First-principles data

- InAl2P2As (I-4m2): PBEsol volume 23 Å3/atom
- ε-titanium hydride (I4/mmm): PET-OMAD-S (machine-learned potential) volume 7 Å3/atom [experiment: volume 7.25 Å³/atom (diffraction)]
- B1 calcium sulfide, +2% uniaxial strain along [001]: PBE+D4 volume 23 Å3/atom [experiment: unstrained CaS (Fm-3m): volume 23.03 Å³/atom (diffraction)]
- wurtzite cadmium telluride (P63mc), at 1.5 GPa: r2SCAN volume 34 Å3/atom [experiment: CdTe (F-43m) at ambient pressure: volume 34.01 Å³/atom (diffraction)]
- tetragonal InGa3N4 (I-42m): PET-MAD-S 1.6 (machine-learned potential) volume 12 Å3/atom
- cubic Na4I3Br (Pm-3m): PET-OMAD-S (machine-learned potential) volume 31 Å3/atom
- rutile tin dioxide, +0.75% biaxial strain in the (001) plane: rigid-ion Morse (force field) volume 12 Å3/atom [experiment: unstrained SnO2 (P42/mnm): volume 11.92 Å³/atom (diffraction)]
- chalcopyrite copper indium telluride: PBEsol volume 30 Å3/atom [experiment: volume 29.33 Å³/atom (diffraction)]
- rhombohedral Sr2PI (R-3m): PET-OMat-S+D3(BJ) (machine-learned potential) volume 34 Å3/atom
- hexagonal W2TaC3 (P-6m2): SevenNet-0 (machine-learned potential) volume 11 Å3/atom
- wurtzite gallium nitride, -2.25% biaxial strain in the (0001) plane: Stillinger-Weber (force field) volume 11 Å3/atom [experiment: unstrained GaN (P63mc): volume 11.52 Å³/atom (diffraction)]
- cubic ZrW2 (Fd-3m), +1% biaxial strain in the (110) plane: PBEsol volume 18 Å3/atom [experiment: unstrained ZrW2 (Fd-3m): volume 18.36 Å³/atom (diffraction)]
- cubic dicobalt phosphide (Fm-3m): r2SCAN volume 11 Å3/atom [experiment: Co2P (Pnma): volume 10.92 Å³/atom (diffraction)]
- tetragonal Ca2SeS (P4/mmm): PBE volume 25 Å3/atom
- hexagonal NaNbO2 (P63/mmc): PBEsol volume 11 Å3/atom [experiment: volume 11.01 Å³/atom (diffraction)]
- C15 ZrMo2 (Fd-3m), -1.2% biaxial strain in the (001) plane: PET-OMat-S (machine-learned potential) volume 18 Å3/atom [experiment: unstrained ZrMo2 (Fd-3m): volume 18.20 Å³/atom (diffraction)]
- AlNbCO (P3m1): AM05 volume 12 Å3/atom
- Al3N2P (P3m1): PET-MAD-S 1.6 (machine-learned potential) volume 13 Å3/atom
- 211 MAX phase Ti2AlC, at 10 GPa: PBE volume 13 Å3/atom
- cubic hafnium (Fm-3m): PET-OMAD-S (machine-learned potential) volume 22 Å3/atom [experiment: Hf (P63/mmc): volume 22.38 Å³/atom (diffraction)]
- Ti2AlN MAX phase, +1% biaxial strain in the (0001) plane: r2SCAN volume 13 Å3/atom
- L10 PdAu (P4/mmm): rVV10 volume 17 Å3/atom
- rhombohedral MgZnO2 (R-3m): PBE volume 10 Å3/atom
- trigonal Ni2Ga3 (P-3m1), +2% biaxial strain in the (0001) plane: PET-OMAD-S (machine-learned potential) volume 14 Å3/atom [experiment: unstrained Ni2Ga3 (P-3m1): volume 13.89 Å³/atom (diffraction)]